Q: What does DFT (PBE) give for CoGaAl (F-43m, cubic)?
A: The elastic constant C44 is 43.84 GPa, the Poisson's ratio (Hill average) is 0.336, the longitudinal speed of sound in a polycrystal is 5.509 km/s, the transverse speed of sound in a polycrystal is 2.737 km/s and the elastic Debye temperature is 369.4 K.

Q: What does rev-vdW-DF2 give for Mo (Im-3m, cubic)?
A: The elastic constant C44 is 99.75 GPa, the Poisson's ratio (Hill average) is 0.306, the longitudinal speed of sound in a polycrystal is 6.486 km/s, the transverse speed of sound in a polycrystal is 3.432 km/s and the elastic Debye temperature is 455.4 K.
In the lab, it shows a C44 of 110 GPa (bcc), a Poisson's ratio of 0.293 (fiber), a longitudinal speed of sound of 6475 m/s (293 K), a transverse speed of sound of 3.4 km/s (293 K) and a Debye temperature of 440 K (calorimetric, isotope 100Mo, reprocessed to remove carbon, steady-state calorimetry).

Task: estimate the DFT (PBE) result for Ga3As2Bi (I-4m2, tetragonal) (fixed Ga3P2Bi cell).
Answer: elastic constant C44 33.42 GPa, Poisson's ratio (Hill average) 0.321, longitudinal speed of sound in a polycrystal 4.208 km/s, transverse speed of sound in a polycrystal 2.162 km/s and elastic Debye temperature 248.1 K

Q: What does PET-MAD-S 1.6 (machine-learned potential) give for MgO (P42/mnm, tetragonal) (fixed ZnO cell)?
A: The elastic constant C44 is 44.68 GPa.

Task: estimate the DFT (PBE) result for InGa2As3 (P63mc, hexagonal).
Answer: elastic constant C44 27.10 GPa, Poisson's ratio (Hill average) 0.253, Vickers hardness (empirical estimate) 4.871 GPa, longitudinal speed of sound in a polycrystal 4.351 km/s, transverse speed of sound in a polycrystal 2.501 km/s and elastic Debye temperature 280.2 K

Task: estimate the MACE-MPA-0 (machine-learned potential) result for Nb5MoN6 (P-6m2).
Answer: elastic constant C44 138.4 GPa, Poisson's ratio (Hill average) 0.312, longitudinal speed of sound in a polycrystal 8.827 km/s, transverse speed of sound in a polycrystal 4.613 km/s and elastic Debye temperature 696.0 K

Q: What does SevenNet-l3i5 (machine-learned potential) give for InGaScAlS6 (R3, rhombohedral)?
A: The elastic constant C44 is 24.45 GPa, the Poisson's ratio (Hill average) is 0.345, the longitudinal speed of sound in a polycrystal is 5.718 km/s, the transverse speed of sound in a polycrystal is 2.780 km/s and the elastic Debye temperature is 342.4 K.

Task: estimate the PET-OMat-S (machine-learned potential) result for In3NAs2 (I-4m2, tetragonal).
Answer: elastic constant C44 34.35 GPa, Poisson's ratio (Hill average) 0.301, Vickers hardness (empirical estimate) 4.296 GPa, longitudinal speed of sound in a polycrystal 4.163 km/s, transverse speed of sound in a polycrystal 2.220 km/s and elastic Debye temperature 254.7 K

Q: What does rigid-ion Morse (force field) give for Zn2SnGeO6 (R3)?
A: The elastic constant C44 is 105.7 GPa, the Poisson's ratio (Hill average) is 0.279, the longitudinal speed of sound in a polycrystal is 7.227 km/s, the transverse speed of sound in a polycrystal is 4.002 km/s and the elastic Debye temperature is 611.7 K.

Task: estimate the PET-MAD-S 1.6 (machine-learned potential) result for AuInSn2 (P-3m1, trigonal).
Answer: elastic constant C44 13.37 GPa, Poisson's ratio (Hill average) 0.358, longitudinal speed of sound in a polycrystal 2.708 km/s, transverse speed of sound in a polycrystal 1.274 km/s and elastic Debye temperature 143.5 K

Q: What does r2SCAN meta-GGA give for CrAuO2 (R-3m, rhombohedral) (under an applied pressure of 10 GPa)?
A: The elastic constant C44 is 24.14 GPa, the largest spin moment on one atom is 2.408 μB, the Poisson's ratio (Hill average) is 0.379, the longitudinal speed of sound in a polycrystal is 5.498 km/s, the transverse speed of sound in a polycrystal is 2.424 km/s and the elastic Debye temperature is 361.8 K.

Task: estimate the DFT (PBEsol) result for SrTe2 (I4/mcm, tetragonal).
Answer: elastic constant C44 21.82 GPa, Poisson's ratio (Hill average) 0.259, longitudinal speed of sound in a polycrystal 3.388 km/s, transverse speed of sound in a polycrystal 1.932 km/s and elastic Debye temperature 198.4 K

Task: estimate the PET-OMat-S (machine-learned potential) result for Sn3Ge2C9 (R3m, rhombohedral).
Answer: elastic constant C44 14.53 GPa

Q: What does PET-OMat-S (machine-learned potential) give for YInN2 (P4/mmm, tetragonal)?
A: The elastic constant C44 is 98.87 GPa.

Task: estimate the rev-vdW-DF2 result for graphite (C) (P63/mmc, hexagonal).
Answer: elastic constant C44 5.23 GPa and Poisson's ratio (Hill average) 0.207
Experiment gives it a C44 of 4.5 GPa (graphite) and a Poisson's ratio of 0.31 (graphite, polycrystal, 298 K, isotropic graphite, extrapolated to zero porosity).

Q: What does DFT (PBE) give for Tc (Fm-3m)?
A: The elastic constant C44 is 173.4 GPa, the Poisson's ratio (Hill average) is 0.298, the longitudinal speed of sound in a polycrystal is 6.580 km/s, the transverse speed of sound in a polycrystal is 3.529 km/s and the elastic Debye temperature is 481.5 K.
Experiment gives Tc (A3, P63/mmc) a Debye temperature of 411 K. Experiment gives Tc (hcp, P63/mmc) a Poisson's ratio of 0.31, a longitudinal speed of sound of 6220 m/s (polycrystal, 298 K) and a transverse speed of sound of 3270 m/s (polycrystal, 298 K).

Q: What does SevenNet-0 (machine-learned potential) give for wurtzite ZnSe (P63mc)?
A: The elastic constant C44 is 19.77 GPa, the Poisson's ratio (Hill average) is 0.326, the longitudinal speed of sound in a polycrystal is 4.166 km/s, the transverse speed of sound in a polycrystal is 2.116 km/s and the elastic Debye temperature is 245.9 K.
Experimentally, ZnSe (F-43m) has a longitudinal speed of sound of 4.27 km/s (298 K), a transverse speed of sound of 2.46 km/s and a Debye temperature of 273 K (from elastic constants, from measured elastic constants). Experimentally, ZnSe (sphalerite, F-43m) has a Poisson's ratio of 0.28 (CVD material).

Q: What does PET-OMat-S (machine-learned potential) give for Ga3PAs2 (P3m1, trigonal)?
A: The elastic constant C44 is 35.97 GPa, the Poisson's ratio (Hill average) is 0.237, the Vickers hardness (empirical estimate) is 6.154 GPa, the longitudinal speed of sound in a polycrystal is 4.996 km/s, the transverse speed of sound in a polycrystal is 2.935 km/s and the elastic Debye temperature is 341.5 K.

Task: estimate the SevenNet-l3i5 (machine-learned potential) result for Al2YLuO6 (P3m1, trigonal).
Answer: elastic constant C44 37.77 GPa

Task: estimate the SevenNet-0 (machine-learned potential) result for MgZn4O5 (R3m, rhombohedral).
Answer: elastic constant C44 33.16 GPa

Task: estimate the PET-OMat-S (machine-learned potential) result for CoNiCu (P3m1, trigonal).
Answer: elastic constant C44 62.84 GPa, Poisson's ratio (Hill average) 0.314, longitudinal speed of sound in a polycrystal 5.553 km/s, transverse speed of sound in a polycrystal 2.893 km/s and elastic Debye temperature 431.7 K

Q: What does DFT (PBE) give for Pt (Fm-3m)?
A: The elastic constant C44 is 66.54 GPa.
In the lab, it shows a C44 of 76.5 GPa (fcc).

Task: estimate the EAM (force field) result for Co2PdNi2 (R-3m).
Answer: elastic constant C44 58.08 GPa, Poisson's ratio (Hill average) 0.335, longitudinal speed of sound in a polycrystal 5.200 km/s, transverse speed of sound in a polycrystal 2.592 km/s and elastic Debye temperature 378.7 K

Q: What does SevenNet-0+D3(BJ) (machine-learned potential) give for Ca2NH (P-3m1) (on the lattice of Ca2NF)?
A: The elastic constant C44 is 19.80 GPa.

Q: What does DFT (PBE) give for hexagonal WSi2 (P6222, hexagonal)?
A: The elastic constant C44 is 136.8 GPa.

Task: estimate the optB86b-vdW result for Na (Im-3m).
Answer: elastic constant C44 6.12 GPa and Poisson's ratio (Hill average) 0.342
Measurements on it find a C44 of 4.26 GPa (bcc, single crystal) and a Poisson's ratio of 0.34 (bcc, 298 K, annealed).

Q: What does DFT-LDA give for GeBiSb3Se7 (P3m1, trigonal) (remark: doubtful)?
A: The elastic constant C44 is 40.31 GPa and the Poisson's ratio (Hill average) is 0.233.

Task: estimate the rigid-ion Morse (force field) result for MgZnSn2O6 (R3, rhombohedral).
Answer: elastic constant C44 47.20 GPa, Poisson's ratio (Hill average) 0.312, longitudinal speed of sound in a polycrystal 6.159 km/s, transverse speed of sound in a polycrystal 3.222 km/s and elastic Debye temperature 477.6 K

Q: What does SevenNet-l3i5+D3(BJ) (machine-learned potential) give for In2AlAs3 (P3m1, trigonal) (fixed In2AlSb3 cell)?
A: The elastic constant C44 is 19.38 GPa, the Poisson's ratio (Hill average) is 0.099, the longitudinal speed of sound in a polycrystal is 3.447 km/s, the transverse speed of sound in a polycrystal is 2.300 km/s and the elastic Debye temperature is 233.5 K.

Task: estimate the MACE-MPA-0 (machine-learned potential) result for Pb6S5Se (P-3m1, trigonal).
Answer: elastic constant C44 35.50 GPa, Poisson's ratio (Hill average) 0.286, longitudinal speed of sound in a polycrystal 3.312 km/s, transverse speed of sound in a polycrystal 1.813 km/s and elastic Debye temperature 198.8 K

Q: What does EAM (force field) give for Ti2AlCu (P4mm, tetragonal)?
A: The elastic constant C44 is 50.79 GPa, the Poisson's ratio (Hill average) is 0.340, the longitudinal speed of sound in a polycrystal is 4.551 km/s, the transverse speed of sound in a polycrystal is 2.242 km/s and the elastic Debye temperature is 296.7 K.

Q: What does DFT (PBE) give for Al2AsBi (P-4m2, tetragonal)?
A: The elastic constant C44 is 33.42 GPa, the Poisson's ratio (Hill average) is 0.263, the longitudinal speed of sound in a polycrystal is 4.067 km/s, the transverse speed of sound in a polycrystal is 2.308 km/s and the elastic Debye temperature is 251.6 K.